Simulation summary

- Ti2AlC MAX phase: WC V/N 13.7 Å³ per atom
- D022 titanium trialuminide: GGA-PBEsol θD^el 680.0 K; vs experiment: Debye temperature 681 K (single crystal, 295 K, from elastic constants, ultrasonic velocities)
- gray tin (elemental tin), (001)-plane biaxial strain: +3%, cell clamped out of plane: MACE-MPA-0 (machine-learned potential) strain-induced change in total energy 14.61 meV per atom, mean in-plane normal stress in the tension-positive convention 2.026 GPa
- Ru2Pt [P-3m1, no. 164]: r²SCAN bulk resistivity at room temperature 10.1 μΩ-cm
- CsCl-type ZrOs: DFT-LDA N(E) within ~0.2 eV of EF 0.247 states/eV per atom
- Ru2RhPt [I4/mmm]: GGA-PBEsol θD^el 493.5 K
- ScInGaN3 [P3m1, no. 156], +2.25% (0001) biaxial strain: GGA-PBEsol GH 84.05 GPa, Young's modulus (Voigt–Reuss–Hill average) 217.2 GPa, stiffness matrix element C11 316.9 GPa, stiffness matrix element C12 118.9 GPa, stiffness matrix element C13 86.55 GPa
- zinc-blende ZnS [F-43m], at 10 GPa: revPBE+D3(BJ) reciprocal of the direction-averaged inverse hole effective mass 0.380 m₀; vs experiment: ZnS (zincblende, F-43m) at ambient pressure: hole mass 0.59 m_e (300 K)
- SrAs2O6 [P-31m, no. 162]: GGA-PBEsol (remark: without LO-TO splitting) ω_max(Γ) 727 1/cm
- PdCuSn2 [P-3m1, no. 164]: PW91 N(E) within ~0.2 eV of EF 0.335 states/eV per atom, mean carrier speed at the Fermi energy 10.12 10⁵ m/s
- MgZnO2 [R-3m, no. 166], -0.8% strain applied along the [1-100] axis: PET-OMAD-S (machine-learned potential) (remark: without LO-TO splitting) ω_max(Γ) 537 1/cm
- LaZn [Pm-3m, no. 221]: PET-OMAD-S (machine-learned potential) V/N 24.9 Å³ per atom; vs experiment: volume 26.37 Å³/atom (diffraction)